Computed values

SrNiAgSi [R3m] by r²SCAN => calculated density 5.667 g/cm3, average nearest-neighbor distance ⟨d_NN⟩ 2.649 Å, unit-cell parameter a 4.193 Å, unit-cell parameter c 16.30 Å, average distance from the Ag site to its 6 nearest neighbors 2.588 Å
TeAsI [Pm, no. 6], ordered Pm structure with 67% unlike-atom pairs by HSE06+D3 => calculated density 5.562 g/cm3, average nearest-neighbor distance ⟨d_NN⟩ 2.671 Å
calcium rhenium oxide (Ca₂ReO₄) [I4/mmm, no. 139] by r²SCAN => calculated density 6.063 g/cm3, average nearest-neighbor distance ⟨d_NN⟩ 2.049 Å, unit-cell parameter a 3.839 Å, unit-cell parameter c 12.28 Å, average distance from the Re site to its 6 nearest neighbors 1.975 Å
Pt-Li compound PtLi₈ [I4/mmm, no. 139] by r²SCAN => calculated density 2.730 g/cm3
GeMnSe4 [C2/m] by r²SCAN+rVV10 => calculated density 5.613 g/cm3, average nearest-neighbor distance ⟨d_NN⟩ 2.495 Å, unit-cell parameter a 13.22 Å, lattice parameter b 3.575 Å, unit-cell parameter c 6.250 Å, conventional unit cell angle β 117.4 degrees
CuBaAsF [P4/nmm, no. 129] by r²SCAN => calculated density 5.997 g/cm3, average nearest-neighbor distance ⟨d_NN⟩ 2.542 Å, unit-cell parameter a 4.252 Å, unit-cell parameter c 9.028 Å, average distance from the Ba site to its 4 nearest neighbors 2.636 Å
CsCl-type RuNb by r²SCAN => calculated density 10.21 g/cm3, average nearest-neighbor distance ⟨d_NN⟩ 2.737 Å, unit-cell parameter a 3.160 Å, average distance from the Nb site to its 8 nearest neighbors 2.737 Å [lab value: a = 3.184 Å (diffraction)]
Fe-In-Al compound Fe₇InAl₄ [P-3m1, no. 164] by r²SCAN => calculated density 6.425 g/cm3, average nearest-neighbor distance ⟨d_NN⟩ 2.469 Å, unit-cell parameter a 4.208 Å, unit-cell parameter c 10.34 Å, average distance from the In site to its 14 nearest neighbors 2.796 Å
lanthanum selenide (La₃Se₄) [R-3m, no. 166] by r²SCAN+rVV10 => calculated density 5.524 g/cm3, average nearest-neighbor distance ⟨d_NN⟩ 2.962 Å, unit-cell parameter a 4.385 Å, unit-cell parameter c 39.68 Å, average distance from the La site to its 6 nearest neighbors 3.046 Å
Pd-In-Sn compound Pd₃InSn₂ [P6₃/mmc, no. 194] by r²SCAN => calculated density 9.058 g/cm3, average nearest-neighbor distance ⟨d_NN⟩ 2.778 Å, unit-cell parameter a 5.627 Å, unit-cell parameter c 8.978 Å
indium molybdenum oxide (In₂MoO₆) [I-42m, no. 121] by HSE => calculated density 6.050 g/cm3, average nearest-neighbor distance ⟨d_NN⟩ 1.948 Å, unit-cell parameter a 3.965 Å, unit-cell parameter c 14.72 Å, average distance from the In site to its 6 nearest neighbors 2.192 Å
SnPbLi₂S₂Se₂ [P-42₁m, no. 113] by HSE => calculated density 4.601 g/cm3, average nearest-neighbor distance ⟨d_NN⟩ 2.536 Å, unit-cell parameter a 6.574 Å, unit-cell parameter c 9.382 Å